| Crystal | Space group | System | expt. | Theory | Remark | Result |
|---|---|---|---|---|---|---|
| non-crystalline In-Zn oxide of metal composition In:Zn = 1:3 | - | In atom (bonded to 4 O and 1 H; to 5 O without the defect; 1.87 Å from the defect) at an O vacancy holding one H (charge +1; as H on metal; the missing O was bonded to 2 In and 2 Zn; nearest metals Zn at 1.8 Å, In at 2.2 Å, In at 2.4 Å, Zn at 2.6 Å and Zn at 3.0 Å) | - | LAK on r²SCAN geometries | such values missed their lab check, which had only other elements; a learned potential made the glass | ¹¹⁵In NQCC (C_Q) 286 MHz |
| the transition state of the gas-phase reaction HfCl4 + HOSiH2OSiH2OH → Hf(OSiH2OSiH2OH)Cl3 + HCl | - | singlet path; path: direct proton transfer from the second OH; second reactant: a molecular model of a pair of neighbouring silanols; surface modeled: silica | - | ωB97X-D3(BJ) | - | imaginary-mode wavenumber (magnitude) 384 1/cm; additional inter-reactant Hf–O bond distance 2.06 Å; Hf-O MBO (additional reactant–reactant bond) 0.71; Hirshfeld charge of the first reactant fragment -0.09 e |
| W (110), bare | - | reaction Hf(NMe2)4 → Hf(NMe2)3* + NMe2* (Hf(NMe2)4 = tetrakis(dimethylamido)hafnium) at a full inhibitor layer of methanesulfonic acid (bound by MeSO3H → CH3SO3* + ½ H2; 6.1 per nm²), less one molecule per cell,, 1.48 nm² cell, gas at 10 Pa | - | transition-state theory on optB88-vdW//r²SCAN+rVV10 | not checked against measurements; a lower path may exist; from a constrained structure, not a true saddle; its electronic state is in doubt; the final products' energy is unknown; the inhibitors move aside, over an unknown barrier; with estimated vibrations | log10 of net reaction events per site per second at 150 °C, disregarding competing reactions -37.6; log10 of net reaction events per site per second at 250 °C, disregarding competing reactions -31.8; log10 of net reaction events per site per second at 350 °C, disregarding competing reactions -27.8 |
| glassy In2O3 | - | O atom (bonded to 4 In; 3.04 Å from the defect) at interstitial H (charge -1; as H on metal; nearest metals In at 1.9 Å, In at 2.0 Å, In at 2.8 Å, In at 2.8 Å and In at 3.1 Å) | - | HSE06 on r²SCAN geometries | such values missed their lab check; a learned potential made the glass; usually not the lowest form at this charge; includes a lasting rearrangement of the glass | C_Q (e²qQ/h) of ¹⁷O -2.49 MHz |
| aluminum and phosphorus co-doped Hf0.5Zr0.5O2, antipolar orthorhombic phase (Pbca), at 9.38% and 9.38% of cation sites, respectively | - | stress-free, one quasi-random Hf13Zr13Al3P3O64 cell | - | r²SCAN+rVV10 | not checked against measurements | energy relative to the m-phase 146.5 meV per formula unit |
| CH3CH(CH3)CH2CH(CH3)CH3(a) → CH3CH(CH3)CH2C(CH3)CH3(a) + H(a) on the Ru(10-15) facet | - | - | - | harmonic transition-state theory on rev-vdW-DF2 | this method missed its lab check on barriers | log10 of the forward rate constant in s⁻¹ at 200 °C 8.0; log10 of the forward rate constant in s⁻¹ at 300 °C 8.8; log10 of the forward rate constant in s⁻¹ at 400 °C 9.4; log10 of the site-normalized backward rate constant in s⁻¹ at unit coverages, 300 °C 6.5; log10 of the reactive sticking coefficient at 300 °C 0.0 |
| reaction Al(CH2CHCH2)(N(CH3)2)2* → Al(CH2CHCH2)(N(CH3)2)* + N(CH3)2* on Al/Ir-terminated IrAl(110) | - | - | - | harmonic transition-state theory on RPBE//rev-vdW-DF2 | - | log10 of the forward rate constant in s⁻¹ at 200 °C 4.6; log10 of the forward rate constant in s⁻¹ at 300 °C 6.2; log10 of the forward rate constant in s⁻¹ at 400 °C 7.3; log10 of the site-normalized backward rate constant in s⁻¹ at unit coverages, 300 °C 7.9; log10 of the reactive sticking coefficient at 300 °C -3.6 |
| TiN(100) (clean surface) | - | C atom (bonded to 3 F and C; one of 2 alike) of intact adsorbed hexafluoroacetylacetone (enol), coverage 0.86 per nm² | - | r²SCAN on r²SCAN+rVV10 geometries | at best metastable, as a reacted form is lower | Bader atomic charge q(C) in the electronic ground state 1.77 e; q_Bader(C) with the core hole (hole charge included) 0.75 e; Bader electrons gained by the adsorbate upon core-hole creation (overestimates the charge transfer) 0.55; range of initial-state C 1s core-level shifts among like atoms (max − min) 0.29 eV |
| Ti vacancy on Al/Ti-terminated L10 TiAl(101) | - | ideal cut | - | RPBE | the same calculation in r2SCAN missed its lab check on pure metals' adatoms; a lower path may exist; uses lower magnetic states in which it wasn't relaxed | activation energy for migration across [010] 2.68 eV; sum of formation and migration energies for diffusion across [010], stoichiometric composition at 300 °C 3.55 eV |
| ZrO2:Mg (Pca2₁, 3.12% cation-site substitution, 1.56% of O sites vacant for charge balance) | - | (001) film at -2% biaxial strain, one quasi-random Zr31MgO63 cell | - | HSE06 on r²SCAN+rVV10 geometries | not checked against measurements | calculated energy gap (counting any defect levels) 5.17 eV |
| a-SiO2 surface at a coverage of 4.1 OH/nm² | - | band of the skeletal bend at Si bonded to C and three O (mixed with the antisymmetric Si-O stretch of O bonded to C and Si; one mode per cell) at the reacting site after the step O-H* + Si(nPr)(OMe)3 → O-Si(nPr)(OMe)2* + MeOH, 1.5 nm² cell | - | PBEsol | not checked against measurements; one small patch, and a learned potential made the glass; the product may have lower forms | infrared band strength per cell for out-of-plane polarisation 1.5 km/mol |
| S + Y system (two neutral atoms in free space) | - | lowest electronic state found, spin-unrestricted | - | scalar-relativistic r²SCAN | - | total spin squared ⟨S²⟩ at an interatomic distance of 1.8 Å 0.75; total spin squared ⟨S²⟩ at an interatomic distance of 2 Å 0.75 |
| the reaction AlH(Cp)* → Al(Cp)* + H* on Al-terminated θ-CuAl2(001) | - | - | - | r²SCAN+rVV10//rev-vdW-DF2 | the same calculation in rev-vdW-DF2 missed its lab check | E_a from the adsorbed reactant 0.39 eV |
| AlHCl(a) → AlCl(a) + H(a) on the Cu(111) facet | - | - | - | harmonic transition-state theory on RPBE//rev-vdW-DF2 | - | log10 of the forward rate constant in s⁻¹ at 200 °C 12.8; log10 of the forward rate constant in s⁻¹ at 300 °C 12.8; log10 of the forward rate constant in s⁻¹ at 400 °C 12.9; log10 of the site-normalized backward rate constant in s⁻¹ at unit coverages, 300 °C 10.6 |
| amorphous In-Ga-Zn oxide (In:Ga:Zn = 1:4:1) | - | 48 Ga atoms, defect-free, quenched sample 2 | - | r2SCAN | such values missed their lab check; a learned potential made the glass | all-site mean magnitude of C_Q (eQV_zz/h) for ⁷¹Ga 16.0 MHz; mean absolute ⁷¹Ga C_Q of the 28 GaO4 sites 17.2 MHz; mean absolute ⁷¹Ga C_Q of the 16 GaO5 sites 14.6 MHz; mean absolute ⁷¹Ga C_Q of the 4 GaO6 sites 13.1 MHz |
| polar Pca2₁ HfO2 with cation-site fractions of 6.25% Al and 6.25% Ta | - | stress-free, one quasi-random Hf28Al2Ta2O64 cell | - | LDA | not checked against measurements | mean optical dielectric constant 5.15 |
| an O vacancy near the interface of amorphous Al2O3 on amorphous SiO2 | - | 1.2 Å into the amorphous Al2O3 from interface 2, at a site bonded to 2 Al | - | HSE06 | one site in one model; a metastable level; includes a wider rearrangement of the stack; not converged with the cell's size; a lower structure may be missing; this method missed its lab check | (+2/+1) charge transition level above the VBM of amorphous Al2O3 3.08 eV; E_C − E_t (+2/+1, a-Al2O3) 2.35 eV; (+2/+1) charge transition level above the VBM of amorphous SiO2 3.57 eV; E_C − E_t (+2/+1, a-SiO2) 3.91 eV |
| cobalt at the coincidence-lattice interface of rhodium (111) with the (0001) face of β-phase Si3N4 | - | substituting for Rh 3.3 Å from the interface plane, one solute atom per 1.56 nm², matched at 25:3 surface cells, rotated by 30°, Si3N4 strained by 2% and 2% | - | r2SCAN | not checked against measurements; an idealized interface, with no sites tried inside the Si3N4 | dopant or impurity segregation energy, bulk Rh substitutional site as zero (negative if trapped) -0.19 eV |
| gaseous V(NEtMe)3 | - | name: tris(ethylmethylamido)vanadium | - | ωB97M-V//ωB97X-D3(BJ) | - | GS spin multiplicity 3 |
| amorphous In-Ga oxide (In:Ga = 1:1) | - | In atom (bonded to 7 O; 3.96 Å from the defect) at an O vacancy (charge 0; the missing O was bonded to 1 In and 2 Ga; nearest metals Ga at 1.4 Å, Ga at 1.6 Å, In at 2.6 Å, In at 3.8 Å and In at 3.9 Å) | - | r2SCAN | such values missed their lab check, which had only other elements; a learned potential made the glass | ¹¹⁵In NQCC (C_Q) 241 MHz; η (EFG) 0.55 |
| amorphous Ga-Zn oxide (Ga:Zn = 1:2) | - | O atom (bonded to 4 Zn; 3.58 Å from the defect) at an O vacancy (charge 0; the missing O was bonded to 2 Ga and 1 Zn; nearest metals Ga at 1.6 Å, Ga at 1.6 Å, Zn at 2.9 Å, Zn at 3.4 Å and Zn at 3.4 Å) | - | r2SCAN | such values missed their lab check; a learned potential made the glass; includes a lasting rearrangement of the glass | C_Q (e²qQ/h) of ¹⁷O -1.83 MHz; η (EFG) 0.52 |
| NiO | R-3m | - | formation enthalpy = -239.7 kJ/mol (powder, 298 K, experimental value from Kubaschewski's thermochemical tables) | rev-vdW-DF2 | not checked against measurements; open d shells are described poorly without a U | formation enthalpy -0.75 eV/atom |
| gas-phase reaction GeH3(iBu) → GeH3 + iBu | - | - | - | a collision-limit estimate on ωB97M-V//PBE0-D3(BJ) | not checked against measurements | upper-bound log10 k(p→∞) at 200 °C, with k in s⁻¹ -15.5; upper-bound log10 k(p→∞) at 300 °C, with k in s⁻¹ -9.5; upper-bound log10 k(p→∞) at 400 °C, with k in s⁻¹ -5.3 |
| [Ru(H2O)6]³⁺(aq) + C6H15NO3(aq) ⇌ [Ru(C6H15NO3)(H2O)3]³⁺(aq) + 3 H2O | - | ligand, in any protonation state: triethanolamine | - | ωB97M-V/SMD//B3LYP-D4 with 12 explicit outer waters | this method missed its lab check; the method's mean absolute error on like measurements is 1.8 log units | base-10 logarithm of the binding constant K at 25 °C 10.7; ΔG°_rxn(25 °C) -60.8 kJ/mol |
| a 2-atom W cluster on Pt(111) | - | lowest form found, unreacted with the surface | - | RPBE | the same calculation in r2SCAN+rVV10 missed its lab check | E_b = [n E_adatom/slab − E_cluster/slab − (n − 1) E_slab]/n -0.17 eV; single-atom removal energy, referenced to an isolated adatom on the surface -0.34 eV; E/atom above the bulk metal 1.93 eV; binding energy per atom relative to free atoms (positive = bound) 5.73 eV |
| the gas-phase reaction Sr(NEtMe)2 → Sr(NEtMe) + NEtMe | - | - | - | a collision-limit estimate on ωB97M-V//PBE0-D3(BJ) | not checked against measurements | upper-bound log10 k(p→∞) at 200 °C, with k in s⁻¹ -9.0; upper-bound log10 k(p→∞) at 300 °C, with k in s⁻¹ -3.9; upper-bound log10 k(p→∞) at 400 °C, with k in s⁻¹ -0.4 |
| adsorbate-free TiN(100) paired with non-crystalline SiO2 bearing 4.1 OH per square nanometre | - | initial uptake of bis(tert-butylimido)bis(dimethylamido)molybdenum after the inhibitor 3-hexyne (100 Pa; a layer with a one-molecule gap in each cell wherever it stays), precursor at 10 Pa | - | transition-state theory on rev-vdW-DF2//r²SCAN+rVV10 (no better than guessing on published processes) | this method missed its lab check on sticking probabilities; first steps on ideal surfaces, not a film's selectivity; one patch of a glass that a learned potential made; the limits are for a further step that takes 1 s or no time; the slab has a lower form; this approach missed its lab check on selectivity; uptake on SiO2 may be too high; uptake on TiN(100) is rough | lower bound on log₁₀(r_TiN(100)/r_SiO2) at 350 °C -23.1; upper estimate of the log10 relative uptake rate, TiN (100) versus SiO2, at 350 °C -17.4 |
| Al3Sc (scandium trialuminide) | No. 221 | vacancy-mediated migration of In, on Al's site, paired with a vacancy of Al, rich limits set by the pure elements or spontaneous vacancies, ignoring other compounds | - | optB86b-vdW on r²SCAN geometries | the same calculation in r2SCAN missed its lab check; diffusion in real samples may be far faster | Q with thermal equilibrium vacancies (Al-rich limit) 2.28 eV; Q with thermal equilibrium vacancies (Sc-rich limit) 1.64 eV |
| Co at the Cu/TaN coincidence phase boundary, (111) plane of Cu against the Ta-terminated (0001) plane of WC-type TaN | - | one solute atom per 0.66 nm², matched at 4:3 surface cells, rotated by 30°, TaN strained by -0.6% and -0.6% | - | r2SCAN | not checked against measurements; an idealized interface, with no sites tried inside the TaN; the host has moments that may be an artifact; the conductor would break within itself first | free-surface segregation energy, solute on the TaN fracture surface, referenced to a substitutional site in bulk copper (negative if bound) -0.42 eV |
| amorphous mixed oxide of indium, gallium and zinc in the atomic proportions 3:1:1 | - | In atom (with a share of the trapped electrons; neighbours O at 2.11, 2.16, 2.26 and 2.28 Å; nearest metal In at 2.72 Å; 4.43 Å from the defect) at interstitial H (charge -1; as a hydroxyl; nearest metals Ga at 2.3 Å, In at 2.5 Å, In at 2.5 Å, In at 2.8 Å and Ga at 2.9 Å) | - | LAK on r²SCAN geometries | such values missed their lab check, which had only other elements; a learned potential made the glass; it may ionize in a larger cell; metals trap two of the electrons, and in HSE06 such forms are almost never as stable as charge +1; includes a lasting rearrangement of the glass | ¹¹⁵In NQCC (C_Q) -299 MHz; η (EFG) 0.51 |
| amorphous mixed oxide of indium, gallium and zinc in the atomic proportions 5:1:6 | - | O atom (bonded to 3 Zn at 1.87 to 1.93 Å), defect-free, quenched sample 3 | - | HSE06 on r²SCAN geometries | such values missed their lab check; a learned potential made the glass | C_Q (e²qQ/h) of ¹⁷O -2.65 MHz |
| dissociation of Al(O)H into AlO and H in the gas phase | - | - | - | r²SCAN-D4//ωB97X-D3(BJ) | not checked against measurements | BDE at 0 K 2.96 eV |